When La2InSn3Al4 (Amm2) is calculated with r2SCAN (remark: doubtful: it relaxed to a cell whose proportions differ from the given one's by over 8%; without LO-TO splitting), the highest phonon wavenumber at q = 0 (without LO–TO splitting) is 300 cm⁻¹.

We ran r2SCAN on Ca8SnGeP2 (I4/mmm) and found that its volume is 29.6 Å3/atom.

We ran PET-OMAD-S (machine-learned potential) on TaTi2W3 (Amm2) and found that its lowest ω_opt(Γ) (< 0 if imaginary) is 120.1 cm⁻¹.

We ran GFN1-xTB (tight binding) on indium(III) arsenide (InAs) (P42/mnm) and found that its volume is 29.9 Å3/atom. As measured, InAs (F-43m) has a volume of 27.79 Å³/atom (diffraction).

We ran HSE06 on BaPd2Zn2 (Fmmm) and found that its near-Fermi-level density of states (DOS, window half-width ≈ 0.4 eV) is 0.290 states/eV per atom.

When ZnHg5Se4Te2 (P3m1) is calculated with PBEsol+D3, the lowest ω_opt(Γ) (< 0 if imaginary) is 13.78 cm⁻¹.

When In2Ga2AlSb5 (R3m) is calculated with LDA, the formation enthalpy is -0.12 eV per atom.

We ran optB88-vdW on CdZrO3 (Pnma) and found that its calculated band gap is 2.66 eV.